Simulation summary

## Sn3Si3N8 in C2, +1.5% uniaxial strain along [001]
HSE06 results
longest distance from Si to its first shell of neighbours: 1.804 Å
mean transverse strain: -0.547 %

## Pd3S in Cmcm, #63, (010)-plane biaxial strain: -2%
r²SCAN results
longest distance from Pd to its first shell of neighbours: 2.363 Å
strain normal to the (010) plane: 1.971 %

## Ge5C in Fmmm, #69, at the lattice parameters of Si5C
optB88-vdW results
theoretical band gap: 0.0 eV

## CuCoIrTa in F-43m, #216
HSE06 results
remark: doubtful: it includes the strain energy of another functional's geometry
formation energy: -0.2 eV/atom

## ZrSb2O6F2 in P-3m1, #164
SevenNet-0+D3(BJ) (machine-learned potential) results
formation energy: -1.9 eV/atom

## GaFeMn2 in P4/mmm, #123
PBEsol results
remark: without LO-TO splitting
highest zone-center phonon frequency: 322 cm-1

## InLiRb2H6 in Fm-3m, #225
r²SCAN results
lowest optical phonon at the zone centre (negative if imaginary): 99.90 cm⁻¹

## Ga5FeLa in P4/mmm, #123
PET-OMat-S (machine-learned potential) results
remark: not the ground state
shear modulus (Hill average): 50.04 GPa
Young's modulus (Hill average): 122.2 GPa
elastic constant C11: 142.9 GPa
elastic constant C12: 23.96 GPa
elastic constant C13: 48.36 GPa
elastic constant C33: 130.3 GPa

## Co2MgCaSi2 in P-3m1, #164, at 9 GPa
PBEsol+SOC results
density of states within about 0.2 eV of the Fermi level: 0.645 states/eV per atom
largest spin moment on one atom: 0.201 μB
largest orbital moment on one atom, in size: 0.003 μB

## KPbTa2O6 in Fm-3m
vdW-DF3-opt1 results
volume: 13 Å³/atom

## CdAsI in P21/m, #11
HSE06+D3(BJ) results
density of states within about 0.2 eV of the Fermi level: 0.126 states/eV per atom

## SnIn2ZnSb4 in Amm2, #38
PBEsol+D3(BJ) results
remark: doubtful: it includes the strain energy of another functional's geometry
energy relative to the I-42m order: 9.838 meV/atom

## MoCrS4Cl in P4/nmm, #129
rVV10 results
remark: without LO-TO splitting
highest zone-center phonon frequency: 472 cm-1

## BaSeBr in Immm, #71
PBEsol results
mean electron effective mass: 0.55 m_e

## Co2Nb in P63/mmc, #194, (10-10)-plane biaxial strain: -3%
PBEsol results
remark: doubtful
energy relative to the unstrained cell: 34.49 meV/atom

## TaNiSr2O6 in Fm-3m, #225
r²SCAN results
theoretical band gap: 0.0 eV

## W2CaO6 in P-31m, #162
MS2 results
remark: doubtful: it includes the strain energy of another functional's geometry
formation energy: -2.3 eV/atom

## SnIn2BaO6 in R-3, #148, at the lattice parameters of SrIn2SnO6
r²SCAN results
elastic constant C33: 157.9 GPa
elastic constant C44: 35.13 GPa
Poisson's ratio (Hill average): 0.325
longitudinal speed of sound in a polycrystal: 5.627 km/s
transverse speed of sound in a polycrystal: 2.865 km/s
elastic Debye temperature: 382.0 K

## molybdenum disulphide in P-6m2, #187, +3% biaxial (0001) strain at constant perpendicular cell length
PBEsol+DMFT results
largest lasting moment of a d shell in the paramagnet: 0.046 μB
largest instantaneous moment of a d shell: 1.731 μB

## MgSnH6 in R-3
HSE06 results
density: 2.833 g/cm³
mean distance to the nearest neighbour: 1.854 Å
lattice constant a: 4.821 Å
lattice constant c: 13.03 Å
mean distance from the H site to its 2 nearest neighbours: 1.887 Å

## Au2Cd2AsSb in P3m1, #156
MACE-MPA-0 (machine-learned potential) results
volume: 23 Å³/atom

## Hf2SiGeO8 in Cmmm, #65
MACE-MPA-0 (machine-learned potential) results
formation energy: -2.9 eV/atom

## NbAu2 in Fd-3m
r²SCAN results
density of states within about 0.2 eV of the Fermi level: 1.509 states/eV per atom
shear modulus (Hill average): 28.35 GPa
Young's modulus (Hill average): 80.78 GPa
elastic constant C11: 232.6 GPa
elastic constant C12: 151.2 GPa
elastic constant C44: 22.18 GPa

## 2H-cadmium iodide
r2SCAN+rVV10 results
volume: 36 Å³/atom
experiment: CdI2 (P3m1): volume 35.47 Å³/atom (diffraction)